Computed values

W4S7Se in P3m1, +2.4% biaxial strain in the (0001) plane, other dimensions held by r²SCAN+rVV10 => energy relative to the unstrained structure 19.31 meV per atom, average in-plane stress (σxx + σyy)/2 (tensile > 0) 6.676 GPa
ScNaF4 in R-3m, uniaxially strained by +1.6% along [0001] by GGA-PBEsol => computed band gap 6.24 eV
WNbMo2 in Imm2, using the TiNbMo2 cell parameters by GGA-PBEsol => mean distance to the closest neighbouring atom 2.715 Å, mean distance between the tungsten site and the 14 closest atoms 2.925 Å
BaPbZr2O6 in P4/mmm by MACE-MPA-0 (machine-learned potential) => volume 15.2 Å³/atom
Al4AsPS3 in P-6m2 by GGA-PBEsol => E_f -0.48 eV per atom
ordered Sn0.5Si2Ge1.5C in Cm, +2% (001) biaxial strain by GGA-PBEsol => DOS near EF (about ±0.2 eV) 0.071 states/eV per atom, energy relative to the unstrained structure 8.583 meV per atom, average in-plane stress (σxx + σyy)/2 (tensile > 0) 3.856 GPa
WS2 in P4_2/mnm by GGA-PBE (remark: doubtful: it includes the strain energy of another functional's geometry) => E_f -0.38 eV per atom [measured: WS2 (P63/mmc): formation enthalpy -62 kcal/mol, or -0.896 eV/atom (298 K)]
PtCrO2 in C2/m by GGA-PBEsol => volume 10.7 Å³/atom
LaYAl2O6 in P4/mmm, at 1.5 GPa by HSE06@PBE => computed minimum direct band gap 5.351 eV
SiO2 in Cc, uniaxial [010] strain of +3%, laterally clamped by GGA-PBE => conduction-band effective mass 0.56 m₀ [measured: SiO2 (amorphous): electron mass 0.5 m_e (film, tunnelling effective mass, thermally grown thin oxide, Fowler-Nordheim tunnelling)]
WTe2, isolated sheet, in-plane uniaxial ε = +0.8%, ⊥ shortest lattice translation by PET-OMat-S (machine-learned potential) => energy relative to the unstrained structure 0.692 meV per atom, uniaxial stress (tension positive) 0.690 N/m
NaLaZr2O6 in I-42m, at 4 GPa by GGA-PBEsol => volume 13.1 Å³/atom
Co in Fd-3m by DFT-LDA (remark: doubtful) => transverse wave speed cT in a polycrystalline solid 3.059 km/s, Debye temperature derived from elastic moduli 466.3 K [measured: Co (P63/mmc): transverse speed of sound 3.04 km/s (polycrystal), Debye temperature 401 K]
CsScBr2Cl in P4/mmm, +2.25% (110) biaxial strain by RPBE => volume 34.8 Å³/atom
PbSnSSe in Pmm2, shear strain of +2.4% between the [100] and [010] directions by PET-OMat-S (machine-learned potential) => energy relative to the unstrained structure 0.648 meV per atom, tangential stress 0.311 GPa
B2Te5 in I4/m by optB88-vdW => conduction-band effective mass 0.33 m₀
ordered SnS0.5Se0.5 in Pmmn by MACE-MPA-0 (machine-learned potential) => frequency of the lowest Γ-point optical mode (negative values denote imaginary frequencies) -80.66 cm-1
Mo2CuNiAl8 in P4/mmm, -3.6% biaxial strain in the (100) plane by EAM (force field) => energy relative to the unstrained structure 3.331 meV per atom, average in-plane stress (σxx + σyy)/2 (tensile > 0) -0.929 GPa
CaCdAsI in Pmm2 by MS2 => computed band gap 1.41 eV
ordered Zr0.5Ti0.5SnS4 in C2/m by GW (G₀W₀@PBE) => computed band gap 0.80 eV
ordered W0.5Mo0.5S2 in P-3m1 by GLLB-SC => hole effective mass (harmonic mean over directions) 0.836 m₀
Co2CrSi Heusler alloy by DFT-LDA => magnetization M 0.99 Bohr magnetons per atom
B31 NiSi, at 20 GPa by PBE+rVV10L => DOS near EF (about ±0.2 eV) 0.215 states/eV per atom
ScGe2SbTe5 in P3m1, -2.4% (0001) biaxial strain by GW (G₀W₀@PBE) => computed band gap 0.54 eV
SrAg2Si2 in I4/mmm, +3% (001) biaxial strain by GGA-PBEsol => frequency of the lowest Γ-point optical mode (negative values denote imaginary frequencies) 72.28 cm-1
LaLi6Sc in R-3m by PET-OMat-S (machine-learned potential) => frequency of the lowest Γ-point optical mode (negative values denote imaginary frequencies) 34.72 cm-1
WGeO4 in P2/c by GGA-PBE => computed minimum direct band gap 2.240 eV
MgTe in Fm-3m, started as rocksalt by DFT-LDA => VRH shear modulus G 36.98 GPa, polycrystalline Young's modulus (Hill) 89.89 GPa, elastic modulus C11 112.6 GPa, elastic modulus C12 22.64 GPa, elastic modulus C44 32.44 GPa
Zr4Nb2CN5 in Pm, +2% (100) biaxial strain by GGA-PBEsol => maximum first-shell Nb–neighbour separation r_max 2.293 Å, εzz (z normal to the (100) plane) -1.536 %
merenskyite (PdTe2), +3.6% (0001) biaxial strain by GGA-PBEsol => DOS near EF (about ±0.2 eV) 0.488 states/eV per atom, mean magnitude of the group velocity on the Fermi surface 6.327 10⁵ m/s, energy relative to the unstrained structure 22.43 meV per atom, average in-plane stress (σxx + σyy)/2 (tensile > 0) 4.072 GPa
InGaS3 in R3c, -1.5% biaxial strain in the (0001) plane by GGA-PBEsol => energy relative to the unstrained structure 5.051 meV per atom, average in-plane stress (σxx + σyy)/2 (tensile > 0) -2.768 GPa
Ta2Nb3VN6 in P3m1, uniaxially strained by +3% along [1-100] by PET-MAD-S 1.6 (machine-learned potential) => energy relative to the unstrained structure 14.22 meV per atom, axial stress under uniaxial loading (tensile positive) 14.17 GPa